DFT results

With PET-OMat-S (machine-learned potential), we obtain for Mo2As2O (R-3m, rhombohedral) (remark: doubtful: it relaxed to a cell whose proportions differ from the given one's by over 8%) a V/N of 23 A^3/atom. Calculations on Sn3Si5Ge4 (P31m) with MACE-MPA-0 (machine-learned potential) yield a V/N of 25 A^3/atom. Calculations on Co2GeSi (P21) with PBEsol yield a V/N of 11 A^3/atom. Calculations on Ge9Sn2Si (Cm, monoclinic) with LDA yield a V/N of 24 A^3/atom. Calculations on InYTe2Cl2 (Pc, monoclinic) with PBE+D3(BJ) yield a V/N of 33 A^3/atom. Measurements on InP (F-43m) find a volume of 25.41 Å³/atom (diffraction). Calculations on B1 InP with PET-OMAD-S (machine-learned potential) yield a V/N of 20 A^3/atom. With PET-OMat-S (machine-learned potential), we obtain for NiFe4 (Fmmm, orthorhombic) a V/N of 11 A^3/atom. With PBE, we obtain for Ge4Si3C (P3m1, trigonal) a V/N of 20 A^3/atom. When BAs (F-43m) is measured, the volume is 13.63 Å³/atom (diffraction). Calculations on cubic BAs (F-43m, cubic) with GFN1-xTB (tight binding) yield a V/N of 13 A^3/atom. With PET-OMAD-S (machine-learned potential), we obtain for La2PN (P4/mmm, tetragonal) a V/N of 23 A^3/atom. Measurements on Cs2TeCl6 (Fm-3m) find a volume of 31.65 Å³/atom (diffraction). Calculations on vacancy-ordered double perovskite Cs2TeCl6 with PBEsol yield a V/N of 32 A^3/atom. With MACE-MPA-0 (machine-learned potential), we obtain for RuZrBa2O6 (P4/mmm, tetragonal) a V/N of 14 A^3/atom. Calculations on Si4SnGe3 (Pm, monoclinic) with PBE yield a V/N of 23 A^3/atom. With PBEsol, we obtain for Ag3Ca3As2P (P-62c, hexagonal) a V/N of 20 A^3/atom. With PBEsol, we obtain for WAs2 (C2/m, monoclinic) a V/N of 17 A^3/atom. Calculations on Re2YGeC (Cmcm, orthorhombic) with PBEsol yield a V/N of 16 A^3/atom.